DFT results

| Crystal | Symmetry | System | measured | Theory | Remark | Result |
|---|---|---|---|---|---|---|
| boron carbide | Cm | - | - | PBEsol, at 300 K with vibrations, on the crystal relaxed again in that | - | volume 7.3 Å³ per atom |
| CsCl-type CsAu | Pm-3m | - | volume 38.60 Å³/atom (293 K, diffraction) | HSE06+D3 | - | volume 36.2 Å³ per atom |
| wurtzite gallium nitride | - | - | highest zone-centre phonon 692 cm⁻¹ (300 K, inelastic x-ray scattering) | r2SCANh | without LO-TO splitting | highest zone-center phonon 711 cm⁻¹ |
| Ag2Gd | I4/mmm | - | - | DFT-r2SCAN | - | spin moment of Gd 7.14 μB |
| BaV2O6·H2O | P212121 | - | - | DFT (LDA) | - | volume 12.6 Å³ per atom |
| Co3CeB2 | P6/mmm | - | volume 11.23 Å³/atom (diffraction) | BLYP | - | volume 11.6 Å³ per atom |
| Al20V2La | Fd-3m | - | - | revPBE | - | magnetic moment 0.00 μB per atom |
| Ba2V4Te3O18 | C2/c | - | - | revPBE+D3 | - | formation energy -1.99 eV per atom |
| chalcopyrite cadmium germanium arsenide | - | cell and ions relaxed in r2SCAN+rVV10 | band gap 0.53 eV | QSGW with the vertex | - | calculated band gap 0.58 eV |
| Au2Zr | I4/mmm | - | a = 3.544, c = 8.732 Å (MoSi2 type) | BEEF-vdW | - | lattice constant a 3.614 Å; lattice constant c 8.948 Å |
| NaSb | P21/c | - | formation enthalpy -0.33 eV/atom (298 K, thermochemical tables) | r2SCAN+D3 | - | formation energy -0.46 eV per atom |
| CdCl2-type ferrous chloride | - | - | formation enthalpy -341.8 kJ/mol (298 K, review of thermochemical data) | DFT-PBEsol | - | formation energy -0.74 eV per atom |